DFT results

PBEsol run on Y6ScInN8 (space group R-3m, #166), ε_biax = -3% in the (10-10) plane, all other strains zero finished: theoretical band gap E_g = 0.2 eV
HSE06+D3(BJ) run on La2TaSbO8 (space group Cm, #8), ε_biax = +2% in the (010) plane finished: theoretical band gap E_g = 4.7 eV
HSE06@PBE run on CdZrO3 (space group R3c, #161) finished: theoretical band gap E_g = 4.2 eV
GW (G0W0 from PBE) run on moschelite (HgI), under 2 GPa finished: theoretical band gap E_g = 1.7 eV [experimental value: HgI (I4/mmm): band gap = 2.37 eV (at 300 K, by optical absorption, on a single crystal)]
PBE run on TiTaMoCo9 (space group P4mm, #99) finished: theoretical band gap E_g = 0.0 eV
LDA run on orthorhombic GeSe, ε_biax = -2% in the (100) plane finished: theoretical band gap E_g = 0.2 eV [experimental value: unstrained GeSe (Pnma): band gap = 1.0 eV (single crystal, optical absorption)]
BLYP run on SrCr2As2 (space group I4/mmm, #139), uniaxially strained by +3.6% along [001], zero transverse strain finished: theoretical band gap E_g = 0.0 eV [experimental value: unstrained SrCr2As2 (I4/mmm): band gap = 0 eV (metallic, no gap)]
PBE0 run on wurtzite InN finished: theoretical band gap E_g = 1.3 eV [experimental value: band gap = 0.69 eV (wurtzite, 298 K)]
LDA run on Mo4SeTe7 (space group P3m1, #156), ε_biax = +0.5% in the (0001) plane finished: theoretical band gap E_g = 0.3 eV
LDA run on Mo4SSe7 (space group Cm, #8), ε_biax = +2.4% in the (100) plane finished: theoretical band gap E_g = 0.5 eV
r2SCAN run on LiNbO3-type NiTiO3 finished: theoretical band gap E_g = 2.2 eV
HSE06@PBE run on Ta2O5 (space group Cmmm, #65) finished: theoretical band gap E_g = 4.0 eV [experimental value: Ta2O5 (phase not stated): band gap = 3.85 eV (crystalline)]
rev-vdW-DF2 run on WMoSe3Te, freestanding sheet, uniaxial strain of -0.75% parallel to the shortest primitive vector finished: theoretical band gap E_g = 1.4 eV
PBE run on Ti4NbN5 (space group R-3m), -0.75% uniaxial strain along [11-20] finished: theoretical band gap E_g = 0.0 eV
HSE06@PBE run on Ga2AlP3 (space group I-4m2, #119), ε_biax = -2.4% in the (001) plane, all other strains zero finished: theoretical band gap E_g = 2.1 eV
revTPSS run on BaSrHfTiO6 (space group F-43m, #216) finished: theoretical band gap E_g = 2.5 eV